First-principles data

We ran r2SCAN+U and HSE06 on In2CrF8 [C2/m] and found that its optical dielectric constant is 2.32, its ionic dielectric constant is 3.87, its refr. index is 1.52, its refractive index anisotropy (Δn) is 0.043, its R (below E_g) is 0.043 and its electronic polarisability is 10.7 Å³ per formula unit.
We ran r2SCAN+rVV10 on CuIn4AlSe8 [P-42m] (600 K) and found that its median phonon mean free path for heat conduction is 31 nm, its v_median of heat-carrying phonons is 1.7 km/s and its median phonon scattering time for heat-carrying modes is 18 ps.
When Zr2ON2 [P1] is calculated with DFT-r2SCAN, the index of refraction (polarization at polar angle 47° from z, azimuth −38° from x) is 2.632, the index of refraction (polarization at polar angle 56° from z, azimuth −166° from x) is 2.648 and the index of refraction (polarization at polar angle 62° from z, azimuth 82° from x) is 2.677.
We ran DFT-r2SCAN on K2PdF4 (potassium tetrafluoropalladate(II)) [C2/m] (300 K) and found that its 100 × F_cubic/F_harmonic at classical thermal displacements is 24, its four-phonon percentage of the total scattering rate of heat-carrying phonons is 19 and its percentage contribution of tunneling to thermal conductivity is 14.
When ZnMnFe4O8 [F-43m] is calculated with r2SCAN+U, the highest lattice vibrational frequency is 648 cm^-1, the average phonon wavenumber is 348 cm^-1, the Debye temp. (from avg. phonon frequency) is 668 K, the largest gap in the phonon spectrum is 13 cm^-1, the vibrational zero-point energy is 64.8 meV/atom and the specific heat c_v at 298 K is 0.576 J g⁻¹ K⁻¹.
When RbAsO2 (rubidium metaarsenite) [Pbcm] is calculated with DFT-r2SCAN, the volume per atom is 20 Å3/atom. When RbAsO2 (Pbcm) is measured, the volume is 19.13 Å³/atom (diffraction).
We ran DFT-r2SCAN on MgAgZn4 [F-43m] and found that its phonon energy at which the cumulative resistivity at 77 K reaches 50% of its total is 9.8 meV.
We ran DFT-r2SCAN on Mg2ZnO3 [P-3m1] and found that its pressure dependence ∂ν_i/∂P of the highest-frequency vibration is 3.9 cm-1/GPa, its mode Grüneisen parameter of the highest-frequency phonon is 1.07, its lowest mode gamma of vibrations at 50 cm-1 or higher is 1.07 and its B_0 is 175 GPa.
When AgScSe2 [P-3m1] is calculated with DFT-r2SCAN, the average on-site harmonic force constant for silver is 26 N/m, the average on-site harmonic force constant for scandium is 103 N/m and the average on-site harmonic force constant for selenium is 96 N/m.
When hole-type charge carriers in CaMg3O4 [Pmmm] is calculated with r2SCAN+SOC, the maximum PF/τ at 300 K is 13 ×10¹⁰ W/(m K² s), the maximum PF/τ at 600 K is 40 ×10¹⁰ W/(m K² s) and the maximum PF/τ at 900 K is 62 ×10¹⁰ W/(m K² s).
We ran DFT-r2SCAN on CsCl-type TaW and found that its unscreened plasma frequency is 8.1 eV, its v_F,rms is 0.72 ×10⁶ m/s, its N_↑(E_F) + N_↓(E_F) is 0.81 per eV per atom, its electron–phonon mass-enhancement parameter λ is 0.46, its transport EPC parameter is 0.40 and its energy below which phonons contribute 50% of the transport coupling constant λ_tr is 18 meV.
We ran DFT-HSE06 on KHgF3 [Pm-3m] and found that its optical dielectric constant is 2.42, its refr. index is 1.56, its refractive index anisotropy (Δn) is 0.000, its R (below E_g) is 0.047 and its electronic polarisability is 7.07 Å³ per formula unit.
We ran r2SCAN+SOC on n-type conduction in Ba2Pb [Pnma] (remark: The undoped crystal's own electrons and holes change the coefficient by 10 μV/K or more up to 10¹⁸ per cm³ at 300 K, up to 10¹⁹ at 600 K and up to 10²⁰ at 900 K, and the second set's often at heavier doping and lower temperature too. Those values hang on the gap, and on giving electrons and holes the same relaxation time. r2SCAN usually makes a gap too narrow. HSE06 gives these bands a gap of 0.28 eV) and found that its Seebeck coefficient S at T = 900 K and doping concentration 1e+18 cm⁻³ is -96 uV/K, its Seebeck coefficient S at T = 900 K and doping concentration 1e+19 cm⁻³ is -120 uV/K, its Seebeck coefficient S at T = 900 K and doping concentration 1e+20 cm⁻³ is -166 uV/K and its Seebeck coefficient S at T = 900 K and doping concentration 1e+21 cm⁻³ is -90 uV/K.
When n-type conduction in Ca2LaAgSe4 [P2/m] is calculated with HSE06+SOC, the Seebeck coefficient S at T = 300 K and doping concentration 1e+18 cm⁻³ is -477 uV/K, the Seebeck coefficient S at T = 300 K and doping concentration 1e+19 cm⁻³ is -282 uV/K, the Seebeck coefficient S at T = 300 K and doping concentration 1e+20 cm⁻³ is -115 uV/K and the Seebeck coefficient S at T = 300 K and doping concentration 1e+21 cm⁻³ is -16 uV/K.
We ran DFT-r2SCAN on Bi14WO24 [P1] and found that its highest polar LO phonon frequency is 935 cm^-1.
When tetragonal strontium titanium oxide [I4/mcm] is calculated with DFT-r2SCAN (remark: has imaginary modes), the min. phonon freq. (imag. as negative) is -87 cm^-1 and the highest lattice vibrational frequency is 835 cm^-1.